{"formula": "Ba₂HgMoO₆", "sg": "R-3", "xc": "r2SCAN", "magnetization M [Bohr magnetons per atom]": 0.00}
{"formula": "MgInAlTe4", "sg": "I-4", "xc": "HSEsol", "calculated band-gap energy [eV]": 2.25}
{"formula": "AlCuMn₂Si₃", "sg": "I4mm", "xc": "r2SCAN", "calculated band-gap energy [eV]": 0.00}
{"formula": "BeSiP2", "sg": "I-42d", "xc": "diffusion Monte Carlo on cohesion (with LDA's fixed nodes, against r²SCAN+rVV10)", "diffusion Monte Carlo correction to the cohesive energy [eV atom⁻¹]": -0.27}
{"formula": "MnS3", "sg": "Im-3", "xc": "PBE", "E_form [eV atom⁻¹]": -0.30}
{"formula": "HgPdO2", "sg": "C2/m", "xc": "r2SCAN", "magnetization M [Bohr magnetons per atom]": 0.00}
{"formula": "Cl₄H₅O₅P₃", "sg": "P1", "xc": "r²SCAN+D3", "V/N [Å³/atom]": 16.8}
{"formula": "CdLi₂O₄Si", "sg": "I-42m", "observed": "CdLi2O4Si (Pnma): volume = 11.11 Å³/atom (diffraction)", "xc": "r2SCAN", "V/N [Å³/atom]": 10.7}
{"formula": "ThAu2Si2", "sg": "I4/mmm", "xc": "r2SCAN", "density ρ [g/cm³]": 11.82, "formation energy with respect to competing phases [meV/atom]": 2, "cohesive energy per atom [eV atom⁻¹]": 5.00, "DOS at EF [per eV per atom]": 0.29}
{"formula": "KLaO₆Ru₂", "sg": "Imm2", "case": "transition: Curie", "xc": "r²SCAN linear response", "Weiss temperature from linear-response exchange parameters [K]": 728, "spin-wave bandwidth (linear response) [meV]": 418, "spin-wave stiffness D from linear response [meV Å²]": 477}
{"formula": "AuO₄Pd₂Rb", "sg": "I4/mmm", "case": "without spin polarization", "xc": "r2SCAN", "calculated Eg (direct) [eV]": 0.56}
{"formula": "Ta2ZnAl3", "sg": "P63/mmc", "xc": "r2SCAN", "E_form [eV atom⁻¹]": -0.31}
{"formula": "EuRu4P12", "sg": "Im-3", "observed": "saturation moment per atom = 0.253 μB (filled skutterudite, 5 K, at 5 T, only about 60% of Eu orders, impurity phases suspected)", "xc": "r2SCAN", "magnetization M [Bohr magnetons per atom]": 0.40}
{"formula": "AgCaCuF₆", "sg": "R-3", "xc": "r2SCAN", "density ρ [g/cm³]": 4.11, "formation energy with respect to competing phases [meV/atom]": 86, "cohesive energy per atom [eV atom⁻¹]": 3.97}
{"formula": "Ag₃Sb", "sg": "Pmmn", "observed": "formation enthalpy = 1.13 kJ/mol (powder, EMF of galvanic cells)", "xc": "PBEsol", "E_form [eV atom⁻¹]": 0.02}
{"formula": "CCo₂Ga₂Mn₄", "sg": "I4/mmm", "xc": "r2SCAN", "density ρ [g/cm³]": 7.51, "cohesive energy per atom [eV atom⁻¹]": 4.17, "DOS at EF [per eV per atom]": 0.40}
{"formula": "B₂Rh₃Y", "sg": "P6/mmm", "xc": "PBE", "V/N [Å³/atom]": 13.3}
{"formula": "Ag₃S₂Tl", "sg": "C2/m", "observed": "Ag3S2Tl (Pbcn): volume = 21.01 Å³/atom (diffraction)", "xc": "PBE", "V/N [Å³/atom]": 24.3}
{"formula": "Ga₂P₄Sr₃", "sg": "C2/c", "case": "gap: HSE06, wavelength: 589, thickness: 500", "xc": "r²SCAN+rVV10 with independent particles and HSE06's gap", "optical absorption coefficient α at 589 nm [per μm]": 0.45, "maximum theoretical power conversion efficiency (PCE) of a solar absorber layer 500 nm thick [%]": 15.5, "electronic contribution to the relative permittivity at the independent-particle level": 8.24}
{"formula": "CrF₅Ti", "sg": "C2/c", "xc": "r2SCAN", "density ρ [g/cm³]": 3.35, "formation energy with respect to competing phases [meV/atom]": 34, "cohesive energy per atom [eV atom⁻¹]": 5.03}
{"formula": "Fe₃Li₄MnO₈", "sg": "C2/m", "xc": "r²SCAN+U", "V/N [Å³/atom]": 9.1}
{"formula": "Ba₂Mn₂NiSb₄", "sg": "P4mm", "xc": "r2SCAN", "V/N [Å³/atom]": 27.3}
{"formula": "GePdS", "sg": "Pca2₁", "xc": "r²SCAN+rVV10, under hydrostatic pressure", "hydrostatic bulk modulus [GPa]": 124}
{"formula": "Bi₃Ga₂Na₃", "sg": "Cmcm", "xc": "r²SCAN+rVV10", "calculated band-gap energy [eV]": 0.00}
{"formula": "CsNaVSe3", "sg": "Cmcm", "xc": "r²SCAN+rVV10", "density ρ [g/cm³]": 4.23, "formation energy with respect to competing phases [meV/atom]": 27, "cohesive energy per atom [eV atom⁻¹]": 3.67}
{"formula": "CrAs", "sg": "Pnma", "observed": "volume = 15.57 Å³/atom (diffraction)", "xc": "PBE", "V/N [Å³/atom]": 15.5}
{"formula": "Cs₂F₅Mn", "sg": "C2", "xc": "r²SCAN+U+rVV10", "remark": "the magnetic order is undecided", "maximum on-site magnetic moment [Bohr magnetons]": 3.28, "saturation magnetisation μ_0M_s [T]": 0.32, "FM stabilisation energy against the most favourable competing order [meV per magnetic atom]": 0.0}
{"formula": "Be₂CrF₂O₄", "sg": "P31m", "xc": "r²SCAN+rVV10", "E_form [eV atom⁻¹]": -2.39}
{"formula": "MnNaNiO₄", "sg": "R-3m", "xc": "r2SCAN", "maximum on-site magnetic moment [Bohr magnetons]": 2.73, "saturation magnetisation μ_0M_s [T]": 0.00, "abs((N_↑ − N_↓)/(N_↑ + N_↓)) at EF [%]": 0.0}
{"formula": "Cl₂O₁₁Te₄Zr₂", "sg": "P-1", "observed": "volume = 16.95 Å³/atom (100 K, diffraction)", "xc": "r²SCAN+rVV10", "V/N [Å³/atom]": 16.8}
{"formula": "cesium manganese chloride", "sg": "P6₃/mmc", "case": "double counting: following, kelvin: 600", "xc": "PBEsol+DMFT at 600 K, paramagnetic", "largest persistent on-site moment along one axis in the paramagnetic DMFT solution [Bohr magnetons]": 4.8}
{"formula": "I₁₀PtY₆", "sg": "P-1", "xc": "r²SCAN+rVV10", "decomposition energy for loss of solid I [eV per I atom]": 2.28, "first-step mass loss due to I release [%]": 63.5}